First-principles data

crystal & symmetry & system & theory & remark & E_form [eV per atom] & lab value \\
\hline
Ba2ZrTaO6 & P4/mmm, no. 123 & - & PBEsol & - & -3.40 & - \\
ordered Sn0.25Si0.75C & P3m1, no. 156 & - & PBE & - & 0.12 & - \\
ordered NiP0.5As0.5 & Amm2, no. 38 & Amm2 site ordering, fraction of unlike pairs = 61% & PBE & - & -0.30 & - \\
HfTaCN & P3m1 & - & r²SCAN & doubtful: it includes the strain energy of another functional's geometry & -1.25 & - \\
Ce2YLuO6 & P3m1, no. 156 & - & SevenNet-l3i5 (machine-learned potential) & - & -3.39 & - \\
beta-Si3N4 & - & - & PBE & - & -1.11 & formation enthalpy = -828 kJ/mol (powder, 298.15 K, fluorine combustion calorimetry) \\
ordered Sn0.5Ge0.5S & Pmn21, no. 31 & - & r²SCAN & doubtful: it includes the strain energy of another functional's geometry & -0.37 & - \\
CrNbO4 & I-4m2, no. 119 & - & PBEsol & doubtful: it includes the strain energy of another functional's geometry & -2.38 & - \\
Be4EuZn4Al4 & C2/m, no. 12 & - & PBE+U & - & 0.09 & - \\
EuSe & Fm-3m, no. 225 & - & r²SCAN & doubtful: it includes the strain energy of another functional's geometry & -2.33 & formation enthalpy = -450.4 kJ/mol, or -2.334 eV/atom (298.15 K, derived from mean atomisation enthalpy, Knudsen effusion mass spectrometry) \\
WMoS2Se2 & P3m1, no. 156 & - & r2SCAN+rVV10 & doubtful: it includes the strain energy of another functional's geometry & -0.83 & - \\
rock salt ZrC & - & - & r2SCAN+rVV10 & - & -1.08 & formation enthalpy = -207.1 kJ/mol (298 K) \\
Na3AgH4O4 & Cm, no. 8 & - & PBEsol & - & -1.13 & - \\
NiAs2 & C2/c, no. 15 & - & PET-OMat-S (machine-learned potential) & - & -0.12 & - \\
BaNbO2S & P4/mmm, no. 123 & - & LDA & - & -2.56 & - \\
Pb4Cr2O7 & Cmce & - & PBE+U & - & -1.65 & - \\